With PET-OMAD-S (machine-learned potential), we obtain for Al₆TiTa (Cmmm) a volume of 15.6 Å³/atom.
Calculations on Ir₃Zr (P6₃/mmc) with PW91 yield a volume of 16.0 Å³/atom. In the lab, Ir3Zr (Pm-3m) shows a volume of 15.29 Å³/atom (diffraction).